First-principles data

PBEsol predicts that PbCdTe₂ in No. 12 (-1% biaxial strain in the (001) plane) has an energy relative to the unstrained cell of 1.544 meV/atom and a mean in-plane stress, positive in tension of -0.788 GPa.
rSCAN gives yttrium disilicate (Y₂Si₂O₇) in No. 227 (at 6 GPa) a mean electron mass of 1.28 m_e.
PBEsol predicts that Cs5RbI6 in P-3m1 has a density of 3.841 g/cm³, a mean distance to the nearest neighbour of 3.780 Å, a lattice constant a of 5.358 Å, a lattice constant c of 26.28 Å and a mean distance from the I site to its 6 nearest neighbours of 3.791 Å.
HSE06 predicts that FeSi-type RuSi in P213 has a theoretical smallest direct gap of 0.866 eV. When RuSi (P213) is measured, the band gap is 0.26 eV (electrical transport).
PBE gives HfTiO4 in P2/c (+1% uniaxial strain along [001], other dimensions held) a mean distance to the nearest neighbour of 1.952 Å, a shortest distance from Ti to its first shell of neighbours of 1.905 Å and a longest distance from Ti to its first shell of neighbours of 2.096 Å.
PBE predicts that Cr2Fe2Zr2Si5 in Ibam has a net moment of 0.00 μB/atom.
PBEsol gives ZnTe in P6422 a density of 6.371 g/cm³, a mean distance to the nearest neighbour of 2.664 Å, a lattice constant a of 4.266 Å, a lattice constant c of 9.575 Å and a mean distance from the Zn site to its 4 nearest neighbours of 2.664 Å. As measured, ZnTe (F-43m) has a density of 5.636 g/cm³ (300 K).
PBE gives Cd₂SSe in No. 160 (at 3 GPa) a theoretical band gap of 0.72 eV.
LDA gives cubic SrVO3 in Pm-3m (-1.5% biaxial strain in the (110) plane) a density of states within about 0.2 eV of the Fermi level of 0.326 states/eV per atom.
optB86b-vdW predicts that an isolated sheet of molybdenum diselenide (MoSe₂) (+2% uniaxial strain in its plane, at right angles to a shortest lattice vector) has an electron affinity of 4.08 eV.
LDA gives ScAl₂InO₆ in No. 146 a hole mass (harmonic mean over directions) of 1.943 m_e.
RPBE gives Ag₂Tl₂AsCl in No. 31 a theoretical band gap of 0.00 eV.
GW (G0W0@PBE) gives half-Heusler TiPtSn a theoretical band gap of 1.00 eV.
r2SCAN+D3(BJ) predicts that demicheleite-(Cl) (bismuth sulfochloride) in No. 62 (-0.5% biaxial strain in the (001) plane) has a mean electron mass of 0.63 m_e.
LDA gives ReSTe in No. 160 an energy of formation of -0.17 eV/atom.
PBEsol predicts that scandium niobate (ScNbO₄) in No. 115 has a lowest optical phonon at the zone centre (negative if imaginary) of -142.5 cm⁻¹.
PBE+D3(BJ) predicts that Ga₂TeSe in No. 156 (remark: without LO-TO splitting) has a top optical phonon of 293 cm-1.
MACE-MPA-0 (machine-learned potential) predicts that CoFe₂ in No. 69 (-2% biaxial strain in the (001) plane) has a volume of 11.4 Å³/atom.
PBEsol gives LaZn₂ in No. 191 (at 3 GPa) a change in volume of -4.705 %.
PBEsol predicts that MgZn₅O₆ in No. 156 (-3% uniaxial strain along [1-100]) has a mean transverse strain of 1.095 %.
vdW-DF predicts that PbSn₄S₅ in No. 139 (remark: without LO-TO splitting) has a top optical phonon of 216 cm-1.
PET-OMat-S (machine-learned potential) predicts that Pd3Al7 in Im-3m (remark: without LO-TO splitting) has a top optical phonon of 352 cm-1.
LDA gives an isolated sheet of Nb₂Te₃Se (on the lattice of Hf2Te3Se) a density of states within about 0.2 eV of the Fermi level of 1.033 states/eV per atom.
optB88-vdW predicts that B2 HfRu in No. 221 has a theoretical band gap of 0.00 eV.